rVV10 predicts that niobium disulphide (NbS2) (R-3m) (-1% biaxial strain in the (0001) plane) has a lowest Γ-point phonon frequency excluding acoustic modes (imaginary reported as negative) of 207.7 cm⁻¹.
r²SCAN gives Ti2MoSn (P4/mmm) a mass per unit volume of 7.473 g/cm³, an average nearest-neighbor distance of 2.788 angstrom, a length of lattice vector a of 3.356 angstrom, a c-axis lattice parameter of 6.126 angstrom and an average nearest-neighbor distance at the 14-coordinate Mo site of 2.967 angstrom.
HSE predicts that ordered Ba0.5Sr0.5Mg2InGa (Amm2) has a DOS within ~0.4 eV of EF of 0.442 states/eV per atom, a Voigt–Reuss–Hill shear modulus of 26.77 GPa, a Young's modulus (Voigt–Reuss–Hill average) of 65.12 GPa, an ω_max(Γ) of the simulation cell of 228.3 cm⁻¹, a BaMg2InGa–SrMg2InGa mixing energy (I4mm endmembers as reference) of 2.867 meV atom⁻¹ and a Poisson's ratio νH in the Hill approximation of 0.216.
r²SCAN predicts that Ta2NbSi (Ama2) (-1% biaxial strain in the (010) plane) has a length of lattice vector a of 5.092 angstrom, a b-axis length of 7.250 angstrom, a c-axis lattice parameter of 7.108 angstrom, a mass per unit volume of 12.22 g/cm³, an average nearest-neighbor distance of 2.603 angstrom and a shortest Nb–neighbor distance in the first coordination shell of 2.519 angstrom.
HSE gives MgAs2 (I4122) (+3.6% shear strain between [110] and [001]) a calculated direct band gap of 1.492 eV.
PET-OMAD-S (machine-learned potential) predicts that SrCu2O2 (I41/amd) (+1.5% biaxial strain in the (001) plane) has a volume per atom of 15 Å3/atom.
GGA-PBEsol predicts that RbKMgH4 (I4mm) (at 5 GPa) (remark: without LO-TO splitting) has a highest phonon wavenumber at q = 0 (without LO–TO splitting) of 1372 cm⁻¹.
r²SCAN predicts that ordered CaSi0.5Ge0.5O3 (Pmc21) has a formation energy of -2.8 eV/atom.
GGA-PBEsol predicts that LaAuO2 (R-3m) (at 4 GPa) has a static k value of 13.
GGA-PBEsol predicts that Na4AuCl3 (Pm-3m) has an average electron effective mass of 0.46 mₑ.
rVV10 gives WTiS2Se2 (R3m) a bulk modulus of 49 GPa.
GGA-PBEsol predicts that ordered LiBa0.5Sr0.5Sb (P-4m2) has a lowest Γ-point phonon frequency excluding acoustic modes (imaginary reported as negative) of 15.21 cm⁻¹, an ε∞ (isotropic average) of 7.231 and a static refractive index n(0) averaged over directions of 2.689.
B3LYP predicts that Ag2AlBSe4 (I-4) has a calculated energy gap of 2.7 eV.
vdW-DF3-opt2 predicts that CsNaLiTaS4 (I-4) (at 3 GPa) has a volume per atom of 25 Å3/atom.
GGA-PBEsol predicts that Ca2MgSe3 (Cc) has a calculated energy gap of 2.9 eV.
TM predicts that MgAgCu2 (P4/mmm) has a volume per atom of 14 Å3/atom.
GGA-PBEsol predicts that AgRhGeS4 (Imma) has a calculated energy gap of 0.7 eV.
PET-OMat-S (machine-learned potential) predicts that NbW2Mo9 (Immm) (-1.5% biaxial strain in the (010) plane) has an E(ε) − E(0) of 9.682 meV atom⁻¹ and an average of the two in-plane principal stresses (tension taken as positive) of -6.618 GPa.
GGA-PBEsol gives Au3Ag (Pmm2) a DOS within ~0.2 eV of EF of 0.336 states/eV per atom and an average Fermi velocity of 9.986 10⁵ m/s.
LDA predicts that MgCd3B8 (P6/mmm) has a DOS within ~0.4 eV of EF of 0.229 states/eV per atom.
GGA-PBEsol gives BaZrAs2O8 (P-3m1) a lowest Γ-point phonon frequency excluding acoustic modes (imaginary reported as negative) of -52.62 cm⁻¹, an ε∞ (isotropic average) of 3.394, a static refractive index n(0) averaged over directions of 1.842 and a signed birefringence (nε − nω) of -0.018.
HISS+SOC predicts that AgZnInS3 (Cm) (remark: doubtful) has a hole eff. mass (directional harmonic avg.) of 1.006 mₑ.
GGA-PBEsol gives MoNi3 (Pmmm) a volume per atom of 12 Å3/atom. Experimentally, MoNi3 (Pmmn) has a volume of 11.90 Å³/atom (diffraction).
HSE gives RbScCdF6 (P312) (remark: doubtful: two programs disagree under PBEsol) a c-axis lattice parameter of 5.894 angstrom.